Computed values

Formula, Space group, System, Functional, Remark, Result, experimental value
AlSb (aluminum antimonide), -, +0.5% biaxial strain in the (001) plane, PBEsol, -, volume 29.3 Å³/atom, unstrained AlSb (F-43m): volume 28.86 Å³/atom (diffraction)
NbC (niobium monocarbide), "P-6m2, hexagonal", on the lattice of NbN, PET-OMAD-S (machine-learned potential), -, VRH shear modulus G 132.7 GPa; Hill-averaged Young's modulus 351.9 GPa; c11 518.1 GPa; c12 223.5 GPa; c13 215.2 GPa; c33 705.8 GPa, "unstrained NbC (Fm-3m): Young's modulus 580 GPa; unstrained NbC (cubic, Fm-3m): shear modulus 200 GPa (293 K)"
rocksalt sodium bromide, -, -0.5% biaxial strain in the (110) plane, GW (G0W0@PBE), -, calculated band gap 6.62 eV, "unstrained NaBr (NaCl structure, Fm-3m): band gap 7.5 eV (approximate value)"
beta-magnesium silicide, -, -1.5% uniaxial strain along [110], PBEsol, doubtful: the gap is so narrow that the bands may be crossed or inverted, calculated smallest valence-to-conduction band gap at the same k-point 1.837 eV, unstrained Mg2Si (Fm-3m): smallest direct gap 2.17 eV
2H-SiC, P63mc, -0.75% biaxial strain in the (10-10) plane, HSE06@PBE, -, calculated smallest valence-to-conduction band gap at the same k-point 5.037 eV, "unstrained SiC (cubic, F-43m): smallest direct gap 6.0 eV (300 K)"
hexagonal tantalum diboride, -, at 2 GPa, r2SCAN, -, bulk resistivity at room temperature 11.0 micro-ohm cm, "TaB2 (P6/mmm) at ambient pressure: resistivity 14 μΩ cm (295 K, handbook value)"
CsBi, "P4/mmm, tetragonal", -, r2SCAN, -, "near-Fermi-level density of states (DOS, window half-width ≈ 0.2 eV) 0.400 states/eV per atom; mean Fermi velocity ⟨v_F⟩ 9.452 10⁵ m/s; VRH shear modulus G 18.73 GPa; Hill-averaged Young's modulus 43.90 GPa; c11 49.35 GPa; c12 0.57 GPa", -
GaAs (gallium(III) arsenide), -, -3% biaxial strain in the (001) plane, PBEsol on HSE06 bands with spin–orbit coupling, -, directionally averaged electron mobility at room temperature 7340 cm²/(V s); average electron mobility in the strained plane at room temperature 7531 cm²/(V s); mobility of electrons along the normal to the strained plane at room temperature 6959 cm²/(V s); isotropically averaged hole mobility (T = 300 K) 1077 cm²/(V s); average μ_h in the strain plane at room temperature 1266 cm²/(V s); hole mobility μ_⊥ at room temperature (perpendicular to the strain plane) 699.5 cm²/(V s), "unstrained GaAs (F-43m): hole mobility 400 cm²/(V s) (bulk); unstrained GaAs (ZnS type, F-43m): electron mobility 8500 cm²/(V s)"
MoRu3, "P-6m2, hexagonal", -, LDA, -, calculated band gap 0.00 eV, -
HfNiGe, "F-43m, cubic", -, vdW-DF-cx, without LO-TO splitting, highest-frequency Γ mode without LO–TO splitting 240 cm^-1, -
LiScS2, "R-3m, rhombohedral", -, PBEsol, -, VRH shear modulus G 39.97 GPa; Hill-averaged Young's modulus 97.99 GPa; c11 138.1 GPa; c12 34.31 GPa; c13 27.47 GPa, -
GaAlSb2, "P-4m2, tetragonal", "+2.4% biaxial strain in the (001) plane, other dimensions held", r2SCAN, -, mean nearest-neighbour distance 2.709 Å; shortest Ga–neighbor distance in the first coordination shell 2.708 Å; maximum first-shell Ga–neighbour separation r_max 2.708 Å, -
GaAlN2, R3m, -0.5% uniaxial strain along [1-100], PET-OMAD-S+D3(BJ) (machine-learned potential), -, "energy relative to the unstrained structure 0.245 meV/atom; uniaxial stress (+ tensile, − compressive) -1.443 GPa", -
Hf2MoTiN4, I4/mmm, -, PBEsol, -, E_form -1.48 eV/atom, -
NaSnN, "P6_3mc, hexagonal", -, PET-OMAD-S (machine-learned potential), -, c44 22.20 GPa; Poisson's ratio (Hill) 0.210; polycrystalline P-wave velocity 4.720 km/s; aggregate shear-wave velocity V_S 2.860 km/s; Debye temperature derived from elastic moduli 363.4 K, -
Zn3STe2, "I-4m2, tetragonal", -, PET-OMAD-S (machine-learned potential), -, c44 34.42 GPa; Poisson's ratio (Hill) 0.292; polycrystalline P-wave velocity 4.116 km/s; aggregate shear-wave velocity V_S 2.231 km/s; Debye temperature derived from elastic moduli 253.9 K, -